DFT results

KMgSb in P4/nmm by DFT-PBEsol -> volume 31.2 Å³ per atom; vs experimental value: volume = 31.65 Å³/atom (diffraction)
orthorhombic LiScSiO$_4$ in Pnma, (101) slab by r²SCAN+rVV10 -> surface energy 1.34 J/m²
hexagonal NdCuIn in P-62m by DFT-r2SCAN -> density 7.95 g/cm³, energy above competing phases -11 meV/atom, states at Fermi level 0.54 per eV per atom
LiNiSbO4 in Imma, No. 74, (101) surface plane by DFT-r2SCAN -> surface energy 1.08 J/m²
monoclinic NaZr$_4$Te$_2$Se$_6$ in C2/m, (001) slab by DFT-r2SCAN -> adsorption energy of H by r2SCAN 0.46 eV, adsorption energy of N by r2SCAN -0.17 eV, adsorption energy of H less that of N by r2SCAN 0.625 eV
Ni2TiSn in Fm-3m by DFT-r2SCAN -> bulk modulus 173 GPa
monoclinic Ti$_5$TaC$_3$ in C2/m, P interstitial defect by DFT-r2SCAN -> binding energy of one added P atom -0.03 eV, volume that one added P atom takes up 10.5 Å³, change of the cell's net moment with one P atom added 0.00 μB
perovskite LaScO$_3$ by DFT-r2SCAN -> binding energy of a hydrogen-like donor 40.2 meV, orbital radius of a hydrogen-like donor 5.9 Å, static permittivity that screens a point charge 29.9
B2 ScMg in Pm-3m by DFT-r2SCAN -> energy of the cheapest swap of two unlike atoms 0.56 eV
orthorhombic ordered Zr$_{0.5}$Ti$_{0.5}$Si in Pmn2$_1$ by DFT-r2SCAN -> density 5.00 g/cm³, energy above competing phases 20 meV/atom, cohesive energy 5.80 eV/atom, states at Fermi level 0.24 per eV per atom
cubic FeRu in Pm-3m by DFT-r2SCAN -> volume 13.0 Å³ per atom
NbO in Pm-3m by DFT-r2SCAN -> elongation of the equilibrium shape 1, flatness of the equilibrium shape 1, share of the equilibrium shape on its main form of face 65 %, mean surface energy of the equilibrium shape 1.815 J/m², formation energy of a 5 nm particle -2.029 eV per atom, sphericity of the equilibrium shape 0.90
monoclinic KV$_2$Te$_3$ in P2$_1$/m by r²SCAN+rVV10 -> formation energy -0.71 eV per atom
orthorhombic CoTeO$_3$ in Pnma by r²SCAN+U -> shear modulus 54 GPa, Young's modulus 137 GPa
MoZn7 in Fm-3m, interstitial F by revTPSS -> change of the cell's net moment with one F atom added 0.00 μB
TiReSi in P-62m, (10-10) surface by DFT-r2SCAN -> surface energy 3.06 J/m²
orthorhombic SrAl$_2$Se$_4$ in Cccm by an estimate of Ce³⁺'s light (PBEsol ΔSCF and a learned potential's force constants, scaled to measurement) -> estimated energy of Ce³⁺'s 5d-4f emission 3.07 eV
triclinic Co$_3$Ge$_2$Si in P1, (001) slab by DFT-r2SCAN -> adsorption energy of whole H2O in r2SCAN -0.65 eV
rhombohedral Ti$_3$PtC in R-3c, (01-12) slab by DFT-r2SCAN -> surface energy 2.42 J/m²
monoclinic BaRh$_2$Si$_2$ in P2$_1$/c, (110) slab by RPBE -> adsorption energy of H by RPBE -0.35 eV, adsorption energy of CO by RPBE -1.582 eV, adsorption energy of H less that of CO by RPBE 1.23 eV
Mn2ScO4 in Imma, neutral O vacancy by DFT-r2SCAN -> change of the net moment by a vacancy 0.00 μB
β-Si3N4 in P63/m, Te on Si's site by the study of a defect in HSE06 (with r²SCAN's lattice and size correction) -> defect's donor level by HSE06, below the conduction-band bottom 4.22 eV, defect's acceptor level by HSE06, above the valence-band top 3.57 eV, defect's deepest level by HSE06, from the nearer band edge 2.20 eV
hexagonal Cu$_{10}$Sn$_3$ in P6$_3$/m by DFT-r2SCAN -> magnetic moment 0.00 μB per atom
Mn2VAl in Fm-3m by DFT-r2SCAN -> density 5.61 g/cm³, energy above competing phases -32 meV/atom, cohesive energy 4.03 eV/atom, states at Fermi level 0.42 per eV per atom